Computed values

Formula, Space group, Case, Theory, Remark, Result, measured
GeSiO4, P21/c, -, PBEsol, -, minimum interatomic distance 1.759 Å, -
TiPdSi2, P2_1/m, -, PBEsol, -, volume per atom 15 Å³ per atom, -
Cs2MgCdBr6, P-3m1, -, PBEsol, -, enthalpy of formation -1.6 eV per atom, -
TiTaSi2, Immm, "neutral Ta_Ti defect, (010) biaxial strain ε = +1% (indexed on the ordered crystal's axes), 32 atoms per cell", PBE, -, average DOS within approximately ±0.4 eV of the Fermi level 0.514 states/eV per atom, -
ZnSnTe2, P4/mmm, -, PET-MAD-S 1.6 (machine-learned potential), -, K_0 47 GPa, -
galena (PbS), Fm-3m, "(001) surface, 17.7 Å film", PBE, -, VBM depth below vacuum 4.3 eV, PbS (Fm-3m): ionisation energy = 5 eV (photoemission threshold)
Fe7Co4Ni3, P4/mmm, -, PBE, -, average DOS within approximately ±0.4 eV of the Fermi level 0.942 states/eV per atom; spin polarization ratio near the Fermi energy -62.43 %; highest spin moment of any atom 2.783 Bohr magnetons, -
ordered In0.75Al0.25N, P3m1, "neutral V_In defect (site 2 of 3), supercell of 32 atoms", PBEsol, -, mean radial shift ⟨Δr⟩ of the defect's first neighbours (negative if inward) 0.180 Å; maximum host-atom displacement 0.322 Å, -
ZrGeSi4N8, Pm, -, PBE, -, crystallographic density D_x 3.839 g/cm^3; nearest-neighbor distance averaged over all atoms 1.775 Å; length of lattice vector a 7.847 Å; b-axis length 3.037 Å; unit-cell parameter c 7.906 Å; interaxial angle β in the conventional cell 117.0 °, -
hafnium monosilicide(11-20) surface, P6_3/mmc, 3.7 Å thick film, PBEsol, doubtful, average DOS within approximately ±0.2 eV of the Fermi level 0.466 states/eV per atom, -
TiGeSi(0 0 1) surface, C2/c, 10.9 Å thick film, PW91, -, average DOS within approximately ±0.2 eV of the Fermi level 0.686 states/eV per atom, -
ordered Al0.5In0.5N, P-4m2, -, PBEsol, -, crystallographic density D_x 5.523 g/cm^3; nearest-neighbor distance averaged over all atoms 1.975 Å; mean interatomic distance between indium and its 4 nearest neighbouring atoms 2.139 Å; mean interatomic distance between aluminum and its 4 nearest neighbouring atoms 1.921 Å, -
nickel disilicide(0001) surface, P-3m1, 15.9 Å thick film, PBE, -, theoretical band-gap energy 0.0 eV, -
Hf2NbTi2C5, Imm2, -, MACE-MPA-0 (machine-learned potential), -, enthalpy of formation -0.9 eV per atom, -
ordered Hf0.6Zr0.4N, R-3m, -, PBE, -, enthalpy of formation -1.7 eV per atom, -
CuSnO2, P4mm, "atomically thin sheet, 1L nanosheet", MACE-MPA-0 (machine-learned potential), doubtful: it includes the strain energy of another functional's geometry, enthalpy of formation -1.0 eV per atom, -
ZrPtSe2Te2, Pm, "sheet, 2 layers", PBE+D3(BJ), -, average DOS within approximately ±0.2 eV of the Fermi level 0.166 states/eV per atom, -
Cd8S4TeSe3, P3m1, -, PBE, -, crystallographic density D_x 5.042 g/cm^3; nearest-neighbor distance averaged over all atoms 2.611 Å; length of lattice vector a 8.653 Å; unit-cell parameter c 7.071 Å; mean interatomic distance between selenium and its 4 nearest neighbouring atoms 2.670 Å; mean interatomic distance between tellurium and its 4 nearest neighbouring atoms 2.805 Å, -
BiSbSeTe2, P-1, "neutral Sb_i defect, supercell of 30 atoms", r²SCAN+D3(BJ), -, maximum host-atom displacement 2.697 Å, -
Ni2ZnGa(1 1 0) surface, P4/mmm, 6.1 Å thick film, PBEsol, -, nearest-neighbor distance averaged over all atoms 2.419 Å; film thickness (nucleus to nucleus) 4.441 Å; minimum interatomic distance 2.351 Å, -
lithium metagermanate, Cmc2_1, -, r²SCAN, -, theoretical band-gap energy 4.5 eV, optical gap = 6.0 eV
Ga6Te3Se2S, -, atomically thin sheet, PBE, doubtful, VBM depth below vacuum 5.5 eV, -
alpha-germanium(II) selenide, -, "atomically thin sheet, 2 ML", rev-vdW-DF2, -, theoretical band-gap energy 1.0 eV, "GeSe (Pnma): band gap = 1.26 eV (nanostructure, 4 layers, diffuse reflectance)"
Si2CGe, P-4m2, -, GFN1-xTB (tight binding), -, average DOS within approximately ±0.4 eV of the Fermi level 0.133 states/eV per atom, -